Computed values

Calculations on Ga2PbO4 (Ama2) with a calculation of effective masses (r2SCAN on HSE06's structure, without spin-orbit coupling) yield a direction-averaged hole mass of 2.78 m_0, a DOS effective mass of electrons mde of 2.59 m_0, a lightest principal electron mass of 0.76 m_0, a m*e along the heaviest axis of 3.64 m_0, an energy separation to the next conduction band at the CBM of 1.37 eV and a hole density-of-states effective mass of 7.16 m_0.
With PBEsol, we obtain for Ag2Li (I4/mmm) an electron-phonon resistivity at 300 K along the direction of highest conductivity of 3.31 micro-ohm cm, an electrical resistivity anisotropy ratio (max/min) of 1.95, an electron-phonon resistivity at 77 K in the Ziman approximation of 0.67 micro-ohm cm, a relative temperature coefficient of the electron-phonon resistivity, d(ln ρ)/dT, at 300 K of 0.37 % per K, a Drude scattering time τ at 300 K of 19.7 fs and a PBEsol plasma energy of 7.93 eV.
With r2SCAN+rVV10, we obtain for SnRbI3 (Pm-3m) a net magnetization of 0.00 μB per atom.
Calculations on Na3OCN (P4mm) with HSE06+D3 yield a computed band gap Eg of 4.29 eV.
Calculations on Sn6HgBa4 (P-6m2) with r2SCAN+rVV10 yield an E_form of -0.71 eV per atom.
Calculations on AuLiCs2O2 (Fmmm) (temperature: 300) with Boltzmann equation in PET-MAD, on a structure that the potential relaxed and DFT didn't yield a relative weight of the Wigner coherence term in κ_lat at 300 K (BTE with an ML interatomic potential) of 15 %, a four-phonon scattering fraction for heat-carrying phonons at 300 K (BTE, MLIP) of 14 % and a phonon mean free path at 50% cumulative lattice thermal conductivity at 300 K (BTE, machine-learning potential) of 8.5 nm.
With Boltzmann equation in r2SCAN, we obtain for BeSrRb2I6 (Cmc21) (temperature: 300) a r2SCAN direction-averaged lattice thermal conductivity κL at 300 K of 0.23 W/m·K, a lattice thermal conductivity along the least conductive direction at 300 K (BTE, r2SCAN) of 0.20 W/m·K, a ratio of largest to smallest principal lattice thermal conductivity at 300 K from the phonon Boltzmann equation at the r²SCAN level of 1.29, a mean relative phonon linewidth at 300 K (BTE, r2SCAN) of 7.2 % and a coherence fraction κC/(κP + κC) at 300 K from r2SCAN BTE calculations of 42 %.
With r2SCAN, we obtain for B2 RhHf an E_form of -0.88 eV per atom. When it is measured, the formation enthalpy is -191.6 kJ/mol (experimental value quoted from Topor and Kleppa).
With linear response in PBEsol, we obtain for NaCl-type ZrAs an electron-phonon coupling constant of 0.79.
Calculations on ZnBaSbF (P4/nmm) with HSE06 yield a computed band gap Eg of 0.11 eV.
Calculations on ZrCuSiAs-type ZnLaAsO (P4/nmm) with a calculation of effective masses (r2SCAN on HSE06's structure, without spin-orbit coupling) yield an energy separation between the VBM and the opposite-spin valence band edge of 0.00 eV and a mean m* of the heavier charge carrier (r²SCAN) of 0.44 m_0.
With r2SCAN, we obtain for RuLi (Pm-3m) a site magnetic moment (max.) of 1.51 μB, a saturation magnetization of 0.74 T, an abs((N_↑ − N_↓)/(N_↑ + N_↓)) at EF of 37 % and an energy advantage of parallel spin alignment over the best alternative arrangement of 14.8 meV per magnetic atom.
With r2SCAN, we obtain for Cu2YLi2Si2 (P63/mmc) an atomic volume of 16.1 Å³ per atom.
Calculations on Li2CoRhS4 (P-3m1) with r2SCAN yield an atomic volume of 15.0 Å³ per atom.
With r2SCAN+rVV10, we obtain for NdBr3 (R-3) (remark: 4f levels left out) a computed smallest direct band-gap energy Eg,dir of 4.34 eV.
Calculations on AuSiP (R3m) with HSE06 yield a computed band gap Eg of 1.42 eV.
With r2SCAN, we obtain for Ir5NiHf2 (P4/mmm) a net magnetization of 0.00 μB per atom.
Calculations on KRbGe2I6 (R3) with HSE06 yield a computed band gap Eg of 2.07 eV.
Calculations on W2Re5SiB2 (P4/mbm) with a learned potential, on a structure that the potential relaxed and DFT didn't yield a V_MLIP (MLIP-relaxed geometry, not DFT-relaxed) of 12.70 Å³ per atom, a formation energy from a machine-learning potential on its own relaxed structure without DFT relaxation of -0.164 eV per atom and a ΔE_MLIP vs. competing phases (MLIP-relaxed, not DFT-relaxed) of 59 meV atom⁻¹.
With r2SCAN, we obtain for BaAg2S2 (I41/amd) an electron effective mass of 0.55 m_0.
Calculations on Rh2BaP2 (I4/mmm) with r2SCAN yield an electrical resistivity due to phonon scattering at 300 K in the direction of highest conductivity, calculated with r²SCAN of 32.32 micro-ohm cm.
Calculations on K2RhInH6 (Fm-3m) (temperature: 300, doping: 20) with scattering in proportion to the density of states in r2SCAN yield a S (n-type, 10²⁰ cm⁻³, 300 K, τ ∝ 1/DOS) of -240 μV K⁻¹ and a Seebeck coefficient α at 300 K for 10²⁰ cm⁻³ hole doping with relaxation time τ ∝ 1/DOS of 11 μV K⁻¹.
With Boltzmann transport at a constant relaxation time (r2SCAN's bands fitted to HSE06's, with spin-orbit coupling), we obtain for PtNa2H4 (I4/mmm) (temperature: 600, bands: hse06, doping: 21) a (S²σ)_max for hole doping (CRTA, τ = 10 fs, T = 600 K) of 20.5 μW/(cm K²), a (S²σ)_max for hole doping along the highest-PF axis (CRTA, τ = 10 fs, T = 600 K) of 39.7 μW/(cm K²) and a ratio of the maximum p-type power factor along the best axis to the worst-axis power factor at the same carrier concentration and 600 K of 3.6.
Calculations on TlCd3K2 (P4332) with r2SCAN yield an atomic volume of 30.2 Å³ per atom.
With PBEsol with the coupling to phonons, we obtain for Ag2SrSi2 (I4/mmm) an electronic specific heat coefficient γ of 4.03 mJ/(mol K²).
With phonons alone in PBEsol, at 300 K, we obtain for ThP (Fm-3m) an electron mean free path λ (300 K) of 10.1 nm.
With HSE06, we obtain for rock salt AlN a computed band gap Eg of 6.14 eV. Experimentally, AlN (P63mc) has a band gap of 6.23 eV (300 K).
With r2SCAN, we obtain for ZnAc2GeO6 (Fm-3m) a computed smallest direct band-gap energy Eg,dir of 3.47 eV.
With r2SCAN, we obtain for Ba3SrN2F2 (Cm) an atomic volume of 21.9 Å³ per atom.
Calculations on AlB2-type MnB2 with r2SCAN yield a site magnetic moment (max.) of 2.90 μB, a saturation magnetization of 0.00 T, an abs((N_↑ − N_↓)/(N_↑ + N_↓)) at EF of 0.0 % and an energy advantage of parallel spin alignment over the best alternative arrangement of -212 meV per magnetic atom. Measurements on it find an ordered moment of 2.6 μB (for Mn, 77 K) and a saturation moment per atom of 0.0633 μB (AlB2 type).
With PBEsol, we obtain for Ir5TiScP2 (P4/mmm) a net magnetization of 0.00 μB per atom.
Calculations on TiLuNa3O5 (P1) with HSE06, of the electrons alone, at long wavelengths yield a refractive index anisotropy (Δn) of 0.212 and an index of refraction of 1.851.